Calculated properties

When Mn₅Ni₄Zn₃O₁₆ in P4̄m2, No. 115 is calculated with DFT-r2SCAN, the net magnetization is 0.89 μB per atom. When MnAu₂ in I4/mmm, No. 139 (5 GPa) is calculated with DFT (LDA), the net magnetization is 1.31 μB per atom. Measurements on MnAu2 (I4/mmm) at ambient pressure find a saturation moment per atom of 1.16 μB (in a saturating field, field-induced ferromagnetic state, above 20 kOe). We ran RPBE on WTiV₂O₈ in Pm, No. 6 (+5.4% [010]/[001] shear strain) and found that its net magnetization is 0.27 μB per atom. We ran DFT-PBEsol on CaIrO3 in Cmcm (+1.6% biaxial strain in the (001) plane) and found that its net magnetization is 0.11 μB per atom. Measurements on unstrained CaIrO3 (Cmcm) find a saturation moment per atom of 0.008 μB (polycrystal, 5 K, SQUID magnetometry).